First-principles data

Within DFT-r2SCAN, CaIrGe in P4/nmm is found to have a net magnetic moment μ of 0.0 μ_B/atom.
Cu4Ti3O8 in R-3m was studied in DFT-r2SCAN, where its shear modulus equals 52 GPa and its Young's modulus E equals 140 GPa.
CaAu3Al7 in R-3c was studied in DFT-r2SCAN, where its V/N equals 18 Å3/atom.
In2Se3 in P21/c was studied in r2SCAN+rVV10, where its shear modulus equals 14 GPa and its Young's modulus E equals 35 GPa.
The (010) surface of Cs2NiPt3Ge4 in C222 (no spin) was studied in DFT-PBEsol, where its work function φ equals 1.1 eV.
Sc3Al in P63/mmc was studied in DFT-PBEsol, where its shear modulus equals 45 GPa and its Young's modulus E equals 110 GPa.
the NpPt3(10-12) surface in P63/mmc was studied in DFT-PBEsol, where its γ_surf equals 1.8 J/m2.
Within DFT-r2SCAN, Fe6Ga2N in Fm-3m is found to have a V/N of 12 Å3/atom.
β-InSe was studied in the study of doping limits (r2SCAN+rVV10, against HSE06's band edges), where its p-type doping limit relative to the valence band maximum equals -0.22 eV and its upper limit of the Fermi level under n-type doping, measured down from the CBM equals -0.84 eV.
Within DFT-r2SCAN, H_i in ZrBe2C2 in P-3m1 is found to have a binding energy of an extra hydrogen atom to the host lattice of -1.00 eV, a volume change on inserting one H atom of 3.7 Å³ and a change in total cell magnetisation on addition of one hydrogen atom of 0.00 μB.
Within DFT-r2SCAN, the (11-1) surface of HfZrO4 in P-1 (against: InP) is found to have an E_vac − E_VBM (semilocal DFT) of 7.18 eV and a semilocal EA of 2.88 eV.
Bi2O3 in P-421c was studied in r2SCANh, where its V/N equals 17 Å3/atom. As measured, it has a volume of 16.91 Å³/atom (diffraction).
Ba2ZnS3 in Pnma was studied in DFT-HSE06, where its calculated minimum direct band gap equals 2.94 eV and its bandgap calculated with spin–orbit coupling (SOC) equals 2.91 eV. When Ba2ZnS3 (Pnma) is measured, the band gap is 3.18 eV (powder, optical absorption spectrum).
Ti3TaN4 in I4/mmm was studied in DFT-r2SCAN, where its net magnetic moment μ equals 0.0 μ_B/atom.
the FeCoB8(110) surface in P2/m was studied in DFT-r2SCAN, where its γ_surf equals 1.8 J/m2.
Within r2SCAN+rVV10, Li29MgZnO(CN2)15(NH2) in P1 is found to have a V/N of 12 Å3/atom.
The (110) surface of TiO2 in C2/m (on: cation) was studied in DFT-r2SCAN, where its ΔE_ads(H2O) at a metal/metalloid cation site equals -0.90 eV, its ΔE_ads(NH3) at a metal/metalloid cation site equals -1.17 eV and its ΔΔE_ads(H2O − NH3) at a metal/metalloid ion site equals 0.27 eV.
Within DFT-r2SCAN, RbHfAsSe in P4/nmm is found to have a calculated bandgap energy of 0.0 eV.
the Co4Ni5Al(131) surface in Cmmm was studied in DFT-r2SCAN, where its γ_surf equals 2.4 J/m2.
Gd16Si7O36(AsO4) in P1 was studied in DFT-r2SCAN, where its V/N equals 13 Å3/atom.
Y3C in C2/m was studied in r2SCAN+D4, where its ρ equals 4.48 g/cc, its E_compound − E_competing phases equals 53 meV atom⁻¹ and its density of states at the Fermi energy equals 0.63 per eV per atom.
Within r2SCAN+U, Ca8Ni15AlO24(O2)8 in Pm is found to have a formation energy of -1.4 eV per atom.
LiY2AsO6 in P21/c was studied in DFT-r2SCAN, where its ρ equals 5.51 g/cc, its E_compound − E_competing phases equals 28 meV atom⁻¹ and its cohesive energy per atom equals 5.84 eV per atom.
MnPt5 in Cmmm was studied in DFT-r2SCAN, where its shear modulus equals 85 GPa and its Young's modulus E equals 228 GPa.
LiCaMnV2(PO4)3 in Cc was studied in r2SCAN+U, where its ρ equals 3.57 g/cc and its E_compound − E_competing phases equals 34 meV atom⁻¹.
Within DFT-HSE06, Co2SbAs in P-6m2 is found to have a calculated bandgap energy of 0.0 eV.
In2O3 in C2/m was studied in DFT-HSE06, where its V/N equals 13 Å3/atom. Experimentally, In2O3 (R-3c) has a volume of 12.61 Å³/atom (diffraction).
Within DFT-r2SCAN, LiGdSi2N4 in Pc is found to have a K0 of 141 GPa.
TmAu2Cd in Fm-3m was studied in DFT-r2SCAN (remark: 4f moments left out), where its net magnetic moment μ equals 0.0 μ_B/atom.
Within DFT-r2SCAN, CeTh6HfO16 in C2 (no spin) is found to have a ρ of 9.67 g/cc and a cohesive energy per atom of 7.85 eV per atom.
YCoGa in Pnma was studied in DFT-r2SCAN, where its formation energy equals -0.5 eV per atom.
the YZr2(11-20) surface in P6/mmm was studied in DFT-r2SCAN, where its γ_surf equals 1.6 J/m2.